crystal, space group, case, theory, remark, result, measured
full-Heusler NbFe2Al, Fm-3m, -2% biaxial strain in the (110) plane, LC-ωPBE, -, theoretical minimum direct energy gap 5.440 eV; elastic strain energy 21.23 meV per atom; mean in-plane stress (negative in compression) -13.85 GPa, -
Nb, -, +2% biaxial strain in the (001) plane, MS2, -, DOS near EF (about ±0.2 eV) 1.585 states/eV per atom; Fermi-surface average of vF 5.257 10⁵ m/s, -
HfZr2GeO8, P2/m, on the lattice of HfTi2GeO8, HSE06, -, theoretical bandgap energy 4.68 eV, -
Sr₂YFeO₆, No. 225, -, HSE06, not the ground state, lowest ω_opt(Γ) (< 0 if imaginary) -123.2 cm^-1, -
ScPt₅S, No. 123, -, r²SCAN, -, theoretical bandgap energy 0.00 eV, -
ScNbO4, C2/m, -, LDA, -, theoretical minimum direct energy gap 3.764 eV, "ScNbO4 (monoclinic wolframite-type, P2/c): band gap 4.8 eV (powder, UV-vis diffuse reflectance)"
BaIrNiCu, R3m, -, r²SCAN, -, "DOS near EF (about ±0.2 eV) 0.532 states/eV per atom; Fermi-surface average of vF 3.059 10⁵ m/s; Drude plasma energy ħω_p averaged over directions 3.030 eV; ab-plane unscreened plasma frequency 3.541 eV; bare c-axis plasma frequency ωp,c 1.570 eV; direction-averaged ρλ 23.53 10⁻¹⁶ Ω m²", -
InGaS₂Te, No. 9, -, HSE06, -, arithmetic mean of the Voigt and Reuss shear moduli 13.64 GPa; Hill Young's modulus EH 34.08 GPa; highest Γ-point phonon frequency of the simulation cell 387.2 cm^-1; enthalpy of mixing ΔH_mix from the Cc end members Ga₂S₂Te and In₂S₂Te 8.620 meV per atom; VRH Poisson's ratio 0.250; polycrystalline longitudinal sound velocity 3.092 km/s, -
TaPO₅, No. 129, at 10 GPa, PBEsol, -, atomic volume 11.2 Å^3/atom, TaPO5 (P21/c) at ambient pressure: volume 14.08 Å³/atom (diffraction)
Mn₂AlIn₃, No. 69, -, AM05, -, DOS near EF (about ±0.4 eV) 0.724 states/eV per atom; spin polarization around the Fermi energy -29.29 %; maximum site-projected spin moment 2.473 μ_B, -
AgCuZnSiTe₄, No. 82, -, HSE06, -, theoretical minimum direct energy gap 1.001 eV, -
HfRuAl₂, No. 216, on the lattice of TiRuAl2, GW (G0W0@r²SCAN), -, theoretical minimum direct energy gap 0.292 eV, -
Al₅P₃Sb₂, No. 119, -, r²SCAN+D4, doubtful, harmonic mean of the directional hole effective masses 0.319 m₀, -
4H-Cu, -, -, LAK, -, DOS near EF (about ±0.2 eV) 0.300 states/eV per atom; energy relative to the face-centred cubic (fcc) structure 4.77 meV per atom, -
TlInO2, R-3m, -, r²SCAN+rVV10, -, atomic volume 15.3 Å^3/atom, -
NiCoO2, R-3m, +1.2% biaxial strain in the (0001) plane, PBEsol, -, DOS near EF (about ±0.2 eV) 0.512 states/eV per atom; Fermi-surface average of vF 2.165 10⁵ m/s; elastic strain energy 2.606 meV per atom; mean in-plane stress (negative in compression) 3.703 GPa, -
MoSeTe, No. 6, -, PET-MAD-S 1.6 (machine-learned potential), doubtful: it includes the strain energy of another functional's geometry, ΔEf -0.51 eV per atom, -
Sc2TiC2, C2/c, -, r²SCAN+SOC, -, theoretical bandgap energy 0.00 eV, -
MgZnSeS, No. 1, -2.4% biaxial strain in the (001) plane, r²SCAN, -, total (electronic + ionic) dielectric constant 9.0, -
K2Mg2Si2O7, P-31m, -, r²SCAN, -, theoretical minimum direct energy gap 6.089 eV, -
Rb₂TeBr₄, No. 139, on the lattice of Rb2SeBr4, HSE06, without LO-TO splitting, highest Γ-point phonon frequency 163 cm^-1, -
HfAuCu4, F-43m, -, r²SCAN, -, lowest ω_opt(Γ) (< 0 if imaginary) 102.1 cm^-1, -
YAu₂Al₃, No. 191, -, MGGAC, -, DOS near EF (about ±0.2 eV) 0.236 states/eV per atom, -
Zr3W2, I4/mmm, on the lattice of Ta3W2, r²SCAN, -, DOS near EF (about ±0.2 eV) 1.345 states/eV per atom, -